| crystal | space group | system | theory | remark | result | measured |
|---|---|---|---|---|---|---|
| tungsten cobalt nickel silicide WCo4NiSi9 | R3m | - | DFT-HSE06 | - | calculated VBM–CBM gap 0.0 eV | - |
| Sc2S2Te | Immm | +3% biaxial strain in the (001) plane | DFT-HSE06 | - | atomic volume 26 Å^3/atom | - |
| hafnium pentatelluride (HfTe5) | Cmcm | -4.5% uniaxial strain along [100] | rev-vdW-DF2 | - | strain energy Es 15.29 meV/atom; σ (uniaxial, tension positive) -3.386 GPa | - |
| Al3Se2S | P3m1 | - | PET-OMat-S+D3(BJ) (machine-learned potential) | - | atomic volume 23 Å^3/atom | - |
| Fe2ZnSn4 intermetallic | R-3m | - | LAK | not the ground state | D(E) averaged from about 0.2 eV below to about 0.2 eV above EF 0.418 states/eV per atom; spin polarisation of the electronic states near the Fermi level -21.07 %; largest local magnetic moment (spin contribution) 2.480 μ_B | - |
| GeSi2 | P-3m1 | - | r2SCANh | - | calculated VBM–CBM gap 0.8 eV | - |
| C40 CrSi2 | P6222 | +1% uniaxial strain along [0001] | SevenNet-l3i5 (machine-learned potential) | - | strain energy Es 0.882 meV/atom; σ (uniaxial, tension positive) 2.351 GPa | - |
| Hf3Ta2WN6 | P3m1 | +3% uniaxial strain along [11-20], other dimensions held | PET-MAD-S 1.6 (machine-learned potential) | - | strain energy Es 13.86 meV/atom; σ (uniaxial, tension positive) 13.04 GPa | - |
| UAsSe | P4/nmm | - | TASK | - | magnetic moment 0.8 Bohr magnetons per atom | saturation moment per atom 0.43 μB (4.2 K, spontaneous moment from easy-axis magnetisation) |
| FeCo2Ir2ZnGa2 | Imma | - | DFT-r2SCAN | - | D(E) averaged from about 0.4 eV below to about 0.4 eV above EF 0.403 states/eV per atom; spin polarisation of the electronic states near the Fermi level -20.81 %; largest local magnetic moment (spin contribution) 3.141 μ_B; ΔE vs. P4mm order -0.320 meV/atom | - |
| FeTa2TeS5 | Cm | - | optB88-vdW | - | magnetic moment 0.2 Bohr magnetons per atom | - |
| titanium bismuth oxide TiBiO3 | Pm-3m | - | DFT-HSE06 | doubtful: it includes the strain energy of another functional's geometry | formation energy from the elements -1.9 eV atom⁻¹ | - |
| GdAgAl4Ge2 | R-3m | - | DFT-PBEsol | - | atomic volume 20 Å^3/atom | - |
| Ta2Ag9Ni intermetallic | P4/mmm | - | DFT-HSE06 | doubtful | atomic volume 18 Å^3/atom | - |
| C5F2BrI2N | P21/c | on the lattice of C5H2BrI2N | DD-PBE0+SOC | - | calculated Eg^dir 4.358 eV | - |
| Pb4SSeTe2 | Imma | +4.5% shear strain between [010] and [001] | DFT-r2SCAN | - | hole eff. mass (directional harmonic avg.) 0.134 m₀; strain energy Es 3.376 meV/atom; τ 0.766 GPa | - |
| cadmium mercury telluride CdHgTe2 | P4/mmm | - | HSE03 | - | calculated VBM–CBM gap 0.0 eV | - |
| Be4Mg2Se3Te3 | P3m1 | on the lattice of Cd2Be4Se3Te3 | evGW@r2SCAN | - | calculated VBM–CBM gap 2.8 eV | - |
| barium lanthanum titanium oxide BaLaTi2O6 | P4/mmm | at 10 GPa | SevenNet-l3i5 (machine-learned potential) | - | atomic volume 12 Å^3/atom | - |
| ruthenium palladium platinum silicide RuPd3Pt2Si3 | Amm2 | - | DFT-r2SCAN | - | B0 201 GPa | - |
| Co3Pd5 intermetallic | P4/mmm | -1.5% biaxial strain in the (001) plane | TM | - | calculated VBM–CBM gap 0.0 eV | - |
| Li6FeO4 | P1 | - | PBE+U | - | magnetic moment 0.4 Bohr magnetons per atom | - |
| Zn3PbS2Se2 | Cmm2 | - | DFT-HSE06 | - | effective mass of electrons 0.27 m₀ | - |
| Zr2Si3C5 | I-4m2 | - | rMS-RPBEl | - | D(E) averaged from about 0.2 eV below to about 0.2 eV above EF 0.092 states/eV per atom | - |